CaLa2GeO6 (#148)
functional: PBEsol
formation energy: -2.98 eV per atom

Pt7Ni (#225), opposite spins on successive (001) layers
functional: r2SCAN
density of states within about 0.4 eV of the Fermi level: 1.329 states/eV per atom
largest spin moment on one atom: 1.023 μB

Mg4Pd6SnPb (#12)
functional: r2SCAN
formation energy: -0.63 eV per atom

WV2MoSe8 (Cm), -1.6% biaxial strain in the (100) plane
functional: r2SCAN+D3(BJ)
lattice constant a: 12.95 Å
lattice constant b: 3.255 Å
lattice constant c: 11.27 Å
density: 7.162 g/cm³
mean distance to the nearest neighbour: 2.467 Å
shortest distance from V to its first shell of neighbours: 2.411 Å

SrAu3Ge (P4/nmm)
functional: r2SCAN
density of states within about 0.2 eV of the Fermi level: 0.418 states/eV per atom

NiWSb2 (#194)
functional: r2SCAN
density of states within about 0.2 eV of the Fermi level: 0.383 states/eV per atom
shear modulus (Hill average): 67.25 GPa
Young's modulus (Hill average): 173.6 GPa
elastic constant C11: 189.4 GPa
elastic constant C12: 91.67 GPa
elastic constant C13: 116.9 GPa

MoCu2 (#139)
functional: WC
remark: doubtful: it includes the strain energy of another functional's geometry
formation energy: 0.19 eV per atom

sodium thioarsenate (#121), in the Ag3AsS4 lattice
functional: LAK
theoretical smallest direct gap: 2.986 eV

Y3TaO7 (#63), biaxially strained by -3% in the (010) plane
functional: r2SCAN
lattice constant a: 7.187 Å
lattice constant b: 10.72 Å
lattice constant c: 7.247 Å
density: 6.657 g/cm³
mean distance to the nearest neighbour: 2.074 Å
shortest distance from Ta to its first shell of neighbours: 1.964 Å

Cs4CrSiBr12 (#166)
functional: r2SCAN+rVV10
magnetic moment: 0.15 μB per atom

Sb2SSeTe (#12), biaxially strained by -1% in the (100) plane
functional: PBEsol+D3
energy relative to the unstrained cell: 1.507 meV/atom
mean in-plane stress, positive in tension: -0.913 GPa

antimony oxychloride (#129)
functional: HSE06+D3
theoretical smallest direct gap: 3.836 eV
median energy of the optical transitions: 6.879 eV

Pt4NiCd (#123)
functional: PBEsol
elastic constant C33: 295.7 GPa
elastic constant C44: 92.39 GPa
largest spin moment on one atom: 0.765 μB
orbital moment of the most magnetic element: 0.007 μB
Poisson's ratio (Hill average): 0.348
longitudinal speed of sound in a polycrystal: 4.346 km/s

RuRh3Al4 (#123)
functional: PBEsol
volume: 13.1 Å³ per atom

LuAlH4F2 (#139)
functional: HSE06
electron effective mass: 0.70 electron masses

RhPd8 (I4/mmm), +2.25% biaxial strain in the (001) plane
functional: SCAN+rVV10
density of states within about 0.2 eV of the Fermi level: 2.058 states/eV per atom

UPt4Cd (F-43m)
functional: rVV10
remark: not the ground state
density of states within about 0.2 eV of the Fermi level: 1.426 states/eV per atom
spin polarisation near the Fermi level: 66.07 %
largest spin moment on one atom: 1.979 μB

β-magnesium molybdate, ε_[100] = +3%, uniaxial
functional: PBEsol
electron effective mass: 3.08 electron masses

α-BeCl2 (Ibam)
functional: LDA
hole mass (harmonic mean over directions): 2.921 m_e

silver thiophosphate (#31), ε_[010] = -3.6%, uniaxial
functional: HSE06
theoretical band gap: 2.22 eV
experiment: unstrained Ag3PS4 (Pmn21): band gap 2.43 eV (powder, diffuse reflectance)

TaW3S7Te (#156)
functional: r2SCAN+D3(BJ)
formation energy: -0.92 eV per atom

V4ZnAlC2 (#187), ε_[1-100] = +3%, uniaxial
functional: PBEsol
volume: 11.9 Å³ per atom

FeNi7B4 (#35)
functional: PBEsol
bulk modulus: 275 GPa

strontium digallide (#191), ε_[1-100] = +4.5%, uniaxial
functional: PBEsol
lowest optical phonon at the zone centre (negative if imaginary): 70.47 cm⁻¹

AuCrTe2 (#8), in the AgCrTe2 lattice
functional: PBEsol+DMFT
largest lasting moment of a d shell in the paramagnet: 3.549 μB
largest instantaneous moment of a d shell: 3.737 μB

Ti2Co3Ni2Al3 (P4mm), at 8 GPa
functional: PBEsol
magnetic moment: 0.00 μB per atom

CV2 (#164), under biaxial strain of +2% in the (11-20) plane, other dimensions fixed
functional: r2SCAN
mean distance to the nearest neighbour: 2.028 Å
shortest distance from C to its first shell of neighbours: 2.028 Å
longest distance from C to its first shell of neighbours: 2.049 Å

Ge6SSe3Te2 (P3m1)
functional: HSE06
lattice constant a: 3.988 Å
lattice constant c: 21.02 Å
density: 5.507 g/cm³
mean distance to the nearest neighbour: 2.678 Å
shortest distance from Ge to its first shell of neighbours: 2.577 Å

Cu3Au-type Ni3Sn
functional: PET-OMat-S (machine-learned potential)
bulk modulus: 163 GPa

Sc3VO6 (R3)
functional: AM05
magnetic moment: 0.20 μB per atom

beta-tellurium trioxide
functional: PBEsol
volume: 11.7 Å³ per atom
experiment: volume 11.27 Å³/atom (diffraction)

In3AlP2Sb2 (P-4m2)
functional: r2SCAN
electron effective mass: 0.06 electron masses